Calculated properties

Formula	Symmetry	System	Functional	Remark	Result	measured
YHg	Pm-3m	-	DFT (PBE)	-	elastic tensor component C44 35.33 GPa; ν (Hill average) 0.324; longitudinal acoustic velocity (polycrystalline average) 3.286 km s⁻¹; transverse sound velocity v_t of the polycrystalline aggregate 1.676 km s⁻¹; elastic Debye temperature θ_D 188.9 K	-
rhombohedral NaInF₄	R3̄m, rhombohedral	-	PET-MAD-S 1.6 (machine-learned potential)	-	elastic tensor component C44 35.58 GPa; ν (Hill average) 0.318; longitudinal acoustic velocity (polycrystalline average) 4.799 km s⁻¹; transverse sound velocity v_t of the polycrystalline aggregate 2.478 km s⁻¹; elastic Debye temperature θ_D 354.1 K	-
tetragonal Mn₂Ag₃Ni₃	P4̄m2, tetragonal	-	MACE-MPA-0 (machine-learned potential)	-	elastic tensor component C44 68.44 GPa; ν (Hill average) 0.341	-
trigonal Sn₂Pb₃Si₃	P3m1, trigonal	-	MACE-MPA-0 (machine-learned potential)	-	elastic tensor component C44 9.59 GPa	-
trigonal GaInAsSb	P3m1, trigonal	-	PET-OMAD-S (machine-learned potential)	-	elastic tensor component C44 21.13 GPa	-
wurtzite aluminum arsenide	P6₃mc, hexagonal	-	GFN1-xTB (tight binding)	-	elastic tensor component C44 22.02 GPa; ν (Hill average) 0.320; H_V (empirical estimate) 4.138 GPa; longitudinal acoustic velocity (polycrystalline average) 5.155 km s⁻¹; transverse sound velocity v_t of the polycrystalline aggregate 2.651 km s⁻¹; elastic Debye temperature θ_D 316.9 K	AlAs (F-43m): longitudinal speed of sound 5.7 km/s (approximate, derived from GaAs/AlAs superlattice line frequencies with elastic model, along growth axis, Raman folded acoustic phonons); AlAs (cubic, F-43m): Debye temperature 417 K (300 K); AlAs (sphalerite, F-43m): microindentation hardness 4.9 GPa (50 g load); AlAs (zincblende, F-43m): Poisson's ratio 0.3
CSi3	P-4m2	-	PET-MAD-S 1.6 (machine-learned potential)	-	elastic tensor component C44 112.6 GPa; ν (Hill average) 0.243; H_V (empirical estimate) 11.85 GPa; longitudinal acoustic velocity (polycrystalline average) 9.154 km s⁻¹; transverse sound velocity v_t of the polycrystalline aggregate 5.335 km s⁻¹; elastic Debye temperature θ_D 722.6 K	-
tetragonal Cs₂AuAlI₆	P4/mmm, tetragonal	-	PET-OMAD-S (machine-learned potential)	-	elastic tensor component C44 7.26 GPa	-
tetragonal Li₂BiSbO₆	P4/m, tetragonal	-	MACE-MPA-0 (machine-learned potential)	-	elastic tensor component C44 46.83 GPa; ν (Hill average) 0.298; longitudinal acoustic velocity (polycrystalline average) 5.848 km s⁻¹; transverse sound velocity v_t of the polycrystalline aggregate 3.138 km s⁻¹; elastic Debye temperature θ_D 450.1 K	-
InAlO3	R3c	-	MACE-MPA-0 (machine-learned potential)	-	elastic tensor component C44 84.40 GPa	-
rhombohedral Ge₉Si	R3m, rhombohedral	-	Tersoff (force field)	-	elastic tensor component C44 53.13 GPa	-
La3ScGe3	P-6m2	-	SevenNet-l3i5 (machine-learned potential)	-	elastic tensor component C44 37.45 GPa	-
rhombohedral Pt₄Pb₇Sb	R3, rhombohedral	-	PET-MAD-S 1.6 (machine-learned potential)	-	elastic tensor component C44 12.63 GPa	-
tetragonal WRu₂Al	P4/mmm, tetragonal	-	SevenNet-l3i5 (machine-learned potential)	doubtful: it relaxed to a cell whose proportions differ from the given one's by over 8%	elastic tensor component C44 73.71 GPa; ν (Hill average) 0.388	-
cubic LuYOsZn	F4̄3m, cubic	-	DFT (PBEsol)	-	elastic tensor component C44 56.22 GPa; ν (Hill average) 0.327; longitudinal acoustic velocity (polycrystalline average) 3.934 km s⁻¹; transverse sound velocity v_t of the polycrystalline aggregate 1.994 km s⁻¹; elastic Debye temperature θ_D 247.7 K	-
rhombohedral Hf₂Zr₂C₃N	R3̄m, rhombohedral	-	PET-OMat-S (machine-learned potential)	-	elastic tensor component C44 171.3 GPa; ν (Hill average) 0.211; longitudinal acoustic velocity (polycrystalline average) 6.801 km s⁻¹; transverse sound velocity v_t of the polycrystalline aggregate 4.114 km s⁻¹; elastic Debye temperature θ_D 582.1 K	-
trigonal CdHgZnSe₃	P3m1, trigonal	-	PBE+D3(BJ)	-	elastic tensor component C44 11.60 GPa; ν (Hill average) 0.380; longitudinal acoustic velocity (polycrystalline average) 3.390 km s⁻¹; transverse sound velocity v_t of the polycrystalline aggregate 1.493 km s⁻¹; elastic Debye temperature θ_D 166.1 K	-
rhombohedral Lu₂Y	R3̄m, rhombohedral	-	PET-MAD-S 1.6 (machine-learned potential)	-	elastic tensor component C44 15.71 GPa; ν (Hill average) 0.326; longitudinal acoustic velocity (polycrystalline average) 2.779 km s⁻¹; transverse sound velocity v_t of the polycrystalline aggregate 1.414 km s⁻¹; elastic Debye temperature θ_D 151.9 K	-
tetragonal CdZnSe₂	P4̄m2, tetragonal	-	Stillinger-Weber (force field)	-	elastic tensor component C44 30.73 GPa; ν (Hill average) 0.287; longitudinal acoustic velocity (polycrystalline average) 4.216 km s⁻¹; transverse sound velocity v_t of the polycrystalline aggregate 2.304 km s⁻¹; elastic Debye temperature θ_D 261.2 K	-
MoSiC2	P-4m2	-	MACE-MPA-0 (machine-learned potential)	-	elastic tensor component C44 58.04 GPa	-
trigonal Hf₄VTa₅Si₆	P3, trigonal	-	PET-OMAD-S (machine-learned potential)	-	elastic tensor component C44 60.72 GPa	-
rhombohedral Si₅C₃Ge₂	R3m, rhombohedral	-	PET-OMAD-S (machine-learned potential)	-	elastic tensor component C44 66.79 GPa	-
rhombohedral CoNiSi₂P₂	R3m, rhombohedral	-	MACE-MPA-0 (machine-learned potential)	-	elastic tensor component C44 21.64 GPa	-
CaMnIrP2	I-4m2	-	SevenNet-0 (machine-learned potential)	-	elastic tensor component C44 44.96 GPa	-
trigonal CdZnS₂	P3m1, trigonal	lattice parameters set to CdZnSe₂ values	Stillinger-Weber (force field)	-	elastic tensor component C44 32.23 GPa	-
face-centered cubic rhodium metal	-	-	DFT-LDA	-	elastic tensor component C44 223.2 GPa; ν (Hill average) 0.259; longitudinal acoustic velocity (polycrystalline average) 6.625 km s⁻¹; transverse sound velocity v_t of the polycrystalline aggregate 3.780 km s⁻¹; elastic Debye temperature θ_D 528.3 K	C44 184.1 GPa (single crystal, 300 K), Poisson's ratio 0.27, longitudinal speed of sound 6 km/s, transverse speed of sound 3470 m/s, Debye temperature 528.6 K (polycrystal, calorimetric, adiabatic calorimetry at 1.4-4.2 K)
hexagonal KCo₂Al₉	P6/mmm, hexagonal	-	MACE-MPA-0 (machine-learned potential)	-	elastic tensor component C44 56.88 GPa; ν (Hill average) 0.242; longitudinal acoustic velocity (polycrystalline average) 6.500 km s⁻¹; transverse sound velocity v_t of the polycrystalline aggregate 3.793 km s⁻¹; elastic Debye temperature θ_D 478.8 K	-
ScTe	Fm-3m	-	DFT-LDA	-	elastic tensor component C44 17.67 GPa	-
rhombohedral CdSnSTe	R3m, rhombohedral	-	MACE-MPA-0 (machine-learned potential)	-	elastic tensor component C44 6.28 GPa; ν (Hill average) 0.394; longitudinal acoustic velocity (polycrystalline average) 2.663 km s⁻¹; transverse sound velocity v_t of the polycrystalline aggregate 1.113 km s⁻¹; elastic Debye temperature θ_D 124.8 K	-
WC-type HfS	P-6m2	-	DFT (PBEsol)	-	elastic tensor component C44 158.6 GPa; ν (Hill average) 0.246; longitudinal acoustic velocity (polycrystalline average) 5.387 km s⁻¹; transverse sound velocity v_t of the polycrystalline aggregate 3.128 km s⁻¹; elastic Debye temperature θ_D 405.2 K	-
tetragonal Pt₃Au₅	P4mm, tetragonal	-	PET-OMat-S (machine-learned potential)	-	elastic tensor component C44 31.45 GPa	-
rhombohedral SnPbSi₆	R3m, rhombohedral	-	MACE-MPA-0 (machine-learned potential)	-	elastic tensor component C44 22.04 GPa; ν (Hill average) 0.328; longitudinal acoustic velocity (polycrystalline average) 4.663 km s⁻¹; transverse sound velocity v_t of the polycrystalline aggregate 2.360 km s⁻¹; elastic Debye temperature θ_D 272.0 K	-